Compound; Space group; Case; lab value; Theory; Remark; Result
α-molybdic oxide; Pnma; -; -; r2SCAN+D4; the highest of several in any direction; zone-centre longitudinal optic mode frequency 1064 cm-1
β′-CuZn; -; -; "shear modulus = 36.9 GPa (298 K, Hill average of single-crystal elastic constants, ultrasonic), Poisson's ratio = 0.356 (298 K, adiabatic, Hill average of single-crystal elastic constants, ultrasonic), C11 = 129.1 GPa (bcc, single crystal, ordered), C12 = 109.7 GPa (experiment); CuZn (bcc): Young's modulus = 98.067 GPa (polycrystal)"; r2SCAN+rVV10; -; "modulus of elasticity in shear (isotropic) 42.1 GPa; E (polycrystalline average) 115 GPa; Poisson's ratio (polycrystalline average) 0.365; elastic stiffness constant C11 154 GPa; elastic stiffness constant C12 136 GPa; elastic stiffness constant C13 136 GPa"
aluminium bromide; P2₁/c; -; formation enthalpy = -125.8 kcal/mol (298 K); optB88-vdW; -; ΔE_f -1.13 eV/atom
PdPb₂; I4/mcm; -; volume = 22.95 Å³/atom (diffraction); r2SCANh; -; average volume per atom 23.4 A^3/atom
Pt; Fm-3m; -; longitudinal speed of sound = 3.96 km/s (298 K), transverse speed of sound = 1730 m/s (293 K), Debye temperature = 229 K; revTPSS; -; "longitudinal wave velocity v_l 4.18 km/s; transverse acoustic velocity 1.73 km/s; Debye characteristic temperature 236 K"
cubic BAs; F-43m; -; zone-centre TO phonon = 704 cm⁻¹ (zincblende, 11B-dominated mode in natural-isotope BAs, no LO-TO splitting observed, Raman spectroscopy); r2SCANh; -; zone-centre transverse optical phonon frequency 711 cm-1
rutile germanium oxide; P4₂/mnm; -; shear modulus = 150.9 GPa (rutile, 293 K, Hill average of single-crystal elastic constants, ultrasonic pulse), Young's modulus = 378 GPa (tetragonal, isotropic average), Poisson's ratio = 0.26 (tetragonal, isotropic average), C11 = 337.2 GPa (rutile structure, 298 K), C12 = 188.2 GPa (single crystal, ultrasonics), C13 = 187.4 GPa (rutile structure, 298 K); rev-vdW-DF2; -; "modulus of elasticity in shear (isotropic) 127 GPa; E (polycrystalline average) 318 GPa; Poisson's ratio (polycrystalline average) 0.257; elastic stiffness constant C11 275 GPa; elastic stiffness constant C12 167 GPa; elastic stiffness constant C13 157 GPa"
Ba₄Ga₄SnSe₁₂; P4̄2₁c; -; a = 13.607, c = 6.51 Å (tetragonal); RPBE; -; "lattice parameter a 14.187 Å; cell parameter along the c axis 6.667 Å"
ytterbium hexaboride; Pm3̄m; -; -; revPBE+D3; -; magnetic moment per atom 0.00 μB per atom
full-Heusler Ni₂ZrSn; -; -; -; PBE; -; ΔE_f -0.50 eV/atom
Tl2O3; Ia-3; -; volume = 14.65 Å³/atom (diffraction); HSEsol; -; average volume per atom 14.2 A^3/atom
KOs₂O₆; Fd3̄m; -; a = 10.099 Å (β-pyrochlore); r2SCANh; -; lattice parameter a 10.062 Å
NaCaB₅O₆(OH)₆·5H₂O; P1̄; -; volume = 8.61 Å³/atom (diffraction); PBE+D3; -; average volume per atom 8.4 A^3/atom
CsTmZnTe₃; Cmcm; -; -; rev-vdW-DF2; -; ΔE_f -1.09 eV/atom
Na₂SrGeS₄; R3c; -; band gap = 3.8 eV (powder, optical absorption edge); r2SCAN+D3; -; calculated minimum direct band gap 3.22 eV
FeV₂O₄; Fd3̄m; -; -; r2SCANh; -; bulk elastic modulus 208 GPa
PbBi2S4; Pnma; -; -; vdW-DF2; it relaxed far from the starting structure; ΔE_f -0.51 eV/atom
NbNi3; Pmmn; -; formation enthalpy = -127.2 kJ/mol (powder, calorimetry); MACE-MPA-0 (a learned potential that was trained on PBE), at its own relaxed structure and not DFT's; -; ΔE_f -0.30 eV/atom
iridium sesquisulfide; Pbcn; -; formation enthalpy = -0.485 eV/atom; PET-MAD (a learned potential that was trained on r2SCAN), at its own relaxed structure and not DFT's; -; ΔE_f -0.52 eV/atom
Cu3PS4; Pmn21; -; -; BEEF-vdW; -; calculated minimum direct band gap 1.08 eV
defect chalcopyrite HgGa2S4; I-4; on the r2SCAN structure; band gap = 2.79 eV (thiogallate, 300 K, indirect, optical); HISS; -; calculated E_g 3.12 eV
CrB-type YSi; Cmcm; -; a = 4.25 Å (on the paper's own axes); vdW-DF3-opt2; -; "lattice parameter a 4.256 Å; b 10.503 Å; cell parameter along the c axis 3.823 Å"
cobalt phosphorus trisulfide; C2/m; -; -; r2SCAN+rVV10; in its own antiferromagnetic order; magnetic moment per atom 0.00 μB per atom
perovskite barium zirconium sulfide; -; using the r2SCAN-rVV10 relaxed structure; band gap = 1.92 eV (single crystal, 295 K, band-to-band photoluminescence); B3LYP; -; calculated E_g 2.22 eV
cuprous chromite; R3̄m; -; bulk modulus = 156 GPa (delafossite, powder, 298 K, 3rd-order Birch-Murnaghan fit, high-pressure XRD); RPBE, Reuss's bound, as under hydrostatic pressure; -; bulk elastic modulus 126 GPa
rocksalt silver(I) bromide; Fm3̄m; -; zone-centre TO phonon = 79.6 cm⁻¹ (table mostly at 300 K); LDA; -; zone-centre transverse optical phonon frequency 96.4 cm-1
titanium trisulfide; P2₁/m; -; volume = 18.12 Å³/atom (293 K, diffraction); rev-vdW-DF2; -; average volume per atom 18.4 A^3/atom
PbVO₃Cl; Pnma; -; -; LAK; -; average volume per atom 16.7 A^3/atom
NaSc(SeO3)2; Pnma; -; volume = 14.24 Å³/atom (298 K, diffraction); PBEsol; -; average volume per atom 14.3 A^3/atom
magnesium indium sulfide; Imma; -; -; PBEsol; -; "lattice parameter a 7.627 Å; cell parameter along the c axis 10.680 Å"
wolframite-type magnesium molybdate; -; -; MgMoO4 (C2/m): band gap = 4.97 eV (single crystal, optical absorption edge); PBEsol; -; calculated minimum direct band gap 2.62 eV
orthorhombic yttrium orthoferrite; -; -; -; PBEsol+U; on the crystal relaxed again in that; ε(0) 26.3